Crystal; Symmetry; Case; Functional; Remark; Result; observed
MoCo; R-3m; (0001) biaxial strain, ε = -0.75%; EAM (force field); -; average volume per atom 13.9 A^3/atom; -
NiSi; Pmmn; -2.25% uniaxial strain along [100]; PBEsol; without LO-TO splitting; highest phonon wavenumber at q = 0 (without LO–TO splitting) 412 cm^-1; NiSi (Pnma): highest zone-centre phonon 398 cm⁻¹ (film, Raman scattering at room temperature)
Ni6GaAl; P4/mmm; -; WC; -; net magnetic moment μ 0.16 μB per atom; -
FeCoNi; P3m1; -; PET-OMat-S (machine-learned potential); -; "single-crystal elastic constant C44 41.27 GPa; ν (Hill average) 0.349; longitudinal wave velocity of the polycrystalline aggregate 5.296 km/s; polycrystalline transverse sound velocity 2.552 km/s; Debye temperature ΘD from the average sound velocity 382.9 K"; FeCoNi (Fm-3m): Poisson's ratio 0.35 (polycrystal)
ordered In0.75Ga0.25Sb; P3m1; (0001) biaxial strain, ε = +3%; PBEsol; doubtful; "electronic density of states near the Fermi level (within about 0.2 eV) 0.049 states/eV per atom; ΔE vs. the undeformed cell 16.38 meV/atom"; -
CuCo2Ni; Pmm2; -; PBE; -; "electronic density of states near the Fermi level (within about 0.2 eV) 1.070 states/eV per atom; mean Fermi velocity ⟨vF⟩ 2.558 10⁵ m/s; spin polarization near the Fermi level -68.68 %; largest local spin magnetic moment μ_spin 1.718 Bohr magnetons"; -
GaAlP2; P3m1; -1% uniaxial strain along [11-20]; GFN1-xTB (tight binding); -; "ΔE vs. the undeformed cell 0.703 meV/atom; stress along the uniaxial loading direction (positive for tension) -1.047 GPa"; -
RuMo3N4; P63mc; pressure: 5 GPa; WC; -; electronic density of states near the Fermi level (within about 0.4 eV) 0.362 states/eV per atom; -
beta-indium monoselenide; -; -; LAK; -; calculated bandgap 1.19 eV; band gap 1.28 eV
ordered Sn0.5Si0.5O2; P2; -; PBE; -; calculated minimum direct band gap 2.066 eV; -
Ga5AlSb6; P3m1; at 6 GPa; r2SCAN; -; "unit-cell edge length a 4.219 Å; c 20.61 Å; density ρ 5.782 g/cc; average nearest-neighbor distance ⟨dNN⟩ 2.578 Å; minimum first-shell distance around Sb 2.573 Å; largest Sb–ligand distance in the first coordination shell 2.596 Å"; -
CoZnRhO4; P4122; -; PBE+U; -; net magnetic moment μ 0.29 μB per atom; -
Pb3ZrTi2O9; Pm; under uniaxial strain of -0.5% in the [010] direction; PBE; doubtful; harmonic average of the effective mass of holes over crystal directions 0.521 m₀; -
Si2GeO6; C222; -; GLLB-SC; doubtful; harmonic average of the effective mass of holes over crystal directions 3.245 m₀; -
InAl3O6; Cm; -; HSE06@PBE; -; calculated bandgap 4.99 eV; -
Pd3Ni5Si8; Cm; under uniaxial strain of +3% in the [001] direction; PBEsol; -; electronic density of states near the Fermi level (within about 0.4 eV) 0.326 states/eV per atom; -
titania-II; -; (010) biaxial strain, ε = -3%; GFN1-xTB (tight binding); -; calculated bandgap 2.10 eV; TiO2 (Pbcn): band gap 3.18 eV (powder, nanostructure, valence-loss EELS and UV-VIS diffuse reflectance)
rock-salt lithium chloride; Fm-3m; -; PBE; -; "Voigt–Reuss–Hill shear modulus 23.29 GPa; aggregate Young's modulus Y (VRH) 56.42 GPa; ν (Hill average) 0.211; longitudinal wave velocity of the polycrystalline aggregate 5.588 km/s; polycrystalline transverse sound velocity 3.383 km/s"; shear modulus 20.04 GPa (rock salt, 300 K, Hill average of measured single-crystal constants, ultrasonic pulse), Young's modulus 47.97 GPa (NaCl structure, polycrystal, 298 K, Voigt-Reuss-Hill average of single-crystal constants, from single-crystal elastic constants), Poisson's ratio 0.248 (NaCl structure, polycrystal, 298 K, Voigt-Reuss-Hill average of single-crystal constants, from single-crystal elastic constants), longitudinal speed of sound 5.17 km/s (rock salt, 300 K, Hill average of single-crystal constants, ultrasonic pulse), transverse speed of sound 3.058 km/s (NaCl structure, polycrystal, derived from elastic constants and density, VRH average)
Zn3InGaO6; R3m; +3% uniaxial strain along [0001]; PBE; -; ⟨ε⊥⟩ -0.845 %; -
CrRu3Si4; R3; on the lattice of CrCo3Si4; PBE; -; electronic density of states near the Fermi level (within about 0.2 eV) 0.600 states/eV per atom; -
InGaAlP3; Imm2; -; PBE; -; static relative permittivity 12.7; -
beta-SnS; Cmcm; -; LDA; doubtful: the gap is so narrow that the bands may be inverted; harmonic average of the effective mass of holes over crystal directions 0.115 m₀; SnS (orthorhombic, Pnma): hole mass 0.95 m_e (density-of-states)
Hf3NbC4; R-3m; -; MACE-MPA-0 (machine-learned potential); -; formation energy from the elements -0.92 eV/atom; -
TiWPS; P-6m2; -; PET-OMat-S (machine-learned potential); -; average volume per atom 15.8 A^3/atom; -
Ba2ZrTiO6; P4/mmm; -1.5% biaxial strain in the (001) plane; rigid-ion Morse (force field); -; "ΔE vs. the undeformed cell 6.809 meV/atom; avg. in-plane stress (+ = tension) -5.418 GPa"; -
InGa3O6; R3; -; r2SCAN; doubtful: it includes the strain energy of another functional's geometry; formation energy from the elements -2.01 eV/atom; -
ScMn2AlAs; I4mm; collinear AFM, moments changing sign from one (100) plane to the next; PBEsol; -; net magnetic moment μ 0.00 μB per atom; -
4H-gold; -; under uniaxial strain of +0.75% in the [0001] direction; TPSS; -; mean Fermi velocity ⟨vF⟩ 13.16 10⁵ m/s; -
ordered PbS0.75Se0.125Te0.125; R-3m; under uniaxial strain of -1.5% in the [0001] direction; WC; -; average volume per atom 27.3 A^3/atom; -
SnGe; Imm2; +3.6% uniaxial strain along [010]; r2SCAN; -; average volume per atom 29.4 A^3/atom; -
barium yttrium tantalate; P4/mmm; under uniaxial strain of +2% in the [110] direction; HSE06@PBE; -; calculated bandgap 4.28 eV; unstrained Ba2YTaO6 (Fm-3m): band gap 4.6 eV (powder, diffuse reflectance)
rock-salt titanium mononitride; Fm-3m; -; PBE; -; "single-crystal elastic constant C44 160.6 GPa; ν (Hill average) 0.230; longitudinal wave velocity of the polycrystalline aggregate 9.880 km/s; polycrystalline transverse sound velocity 5.850 km/s; Debye temperature ΘD from the average sound velocity 908.5 K"; C44 163 GPa (cubic), Poisson's ratio 0.22, longitudinal speed of sound 9.4 km/s (Brillouin scattering), transverse speed of sound 5.72 km/s (Brillouin scattering), Debye temperature 636 K (B1, calorimetric, computed per mole of metal atoms, not per mole of all atoms, low-temperature specific heat)